Calculated properties

Compound	Space group	Case	Method	Remark	Result	expt.
Ni5Al3	Cmmm	-3% biaxial strain in the (001) plane	PBE	doubtful: the k-mesh, or the interpolation on it, may be too coarse	D(E) averaged from about 0.2 eV below to about 0.2 eV above EF 0.487 states/eV per atom	-
CsFeS₂	#71	-	PBEsol	-	highest spin moment of any atom 2.820 μB	-
MgO₁₀Sn₄Zn	#38	(001) biaxial strain, ε∥ = +2%, ε⊥ = 0	LDA	-	calculated lowest direct bandgap 1.355 eV	-
fcc palladium	-	-	r2SCAN	-	D(E) averaged from about 0.2 eV below to about 0.2 eV above EF 2.077 states/eV per atom; mean magnitude of the group velocity on the Fermi surface 2.879 10⁵ m/s; Hill shear modulus 41.23 GPa; E_VRH 115.2 GPa; single-crystal elastic constant C11 216.4 GPa; single-crystal elastic constant C12 170.7 GPa	shear modulus 44 GPa (ultrasonic pulse-echo overlap), Young's modulus 117 GPa (99.5% purity), C11 227.1 GPa (single crystal, 300 K), C12 176 GPa (fcc, 298 K)
As₃In₅Sb₂	#160	-	PBEsol	-	heat of formation -0.14 eV atom⁻¹	-
layered perovskite Sr2RuO4	I4/mmm	+2% uniaxial strain along [100]	PBE	-	cell volume per atom 14.0 A^3/atom	unstrained Sr2RuO4 (I4/mmm): volume 13.60 Å³/atom (diffraction)
rhombohedral molybdenum(IV) sulfide	-	+0.75% shear, axes [0001] and [11-20]	PBE+D3(BJ)	-	direction-averaged hole mass mh (harmonic mean) 0.686 m_e; strain energy 0.070 meV per atom; shear stress σs 0.172 GPa	unstrained MoS2 (2H, P63/mmc): hole mass 0.8 m_e (in the basal plane, 20 K, ARPES)
Fe3Co2Ni	P4/mmm	+1% biaxial strain in the (100) plane	MACE-MPA-0 (machine-learned potential)	-	cell volume per atom 11.8 A^3/atom	-
Br₃Cl₃Cu₂Rb₂	#8	-	PBEsol	-	average distance from the Rb site to its first coordination shell 3.731 angstrom	-
CoAl (cobalt monoaluminide)	#164	-	PBE	-	D(E) averaged from about 0.2 eV below to about 0.2 eV above EF 0.825 states/eV per atom; spin polarization near EF -47.92 %; highest spin moment of any atom 1.839 μB	-
Fe₂HfO₆Pb	#155	-	r2SCAN	-	highest spin moment of any atom 4.123 μB	-
HfTi2SiO8	C2/m	+2% biaxial strain in the (001) plane	PBE	-	unit-cell parameter a 9.242 angstrom; unit-cell parameter b 6.106 angstrom; unit-cell parameter c 4.520 angstrom; theoretical density 5.604 g/cm³; average nearest-neighbor distance 1.895 angstrom; minimum first-shell coordination distance d_min of Si 1.807 angstrom	-
CdZn2Se3	P3m1	-	r²SCAN+D3(BJ)	-	cell volume per atom 24.1 A^3/atom	-
Li₂SiO₃ (dilithium metasilicate)	#36	(100) in-plane biaxial strain of -0.8%	LDA	-	static εr 6.0	unstrained Li2SiO3 (Cmc21): static permittivity 6.7 (1 kHz to 10 MHz)
Mo₃S₈Ti	#44	-	LDA	-	cell volume per atom 16.9 A^3/atom	-
GaBNP	P3m1	at 10 GPa	GW (G0W0@PBE)	-	calculated bandgap energy 1.59 eV	-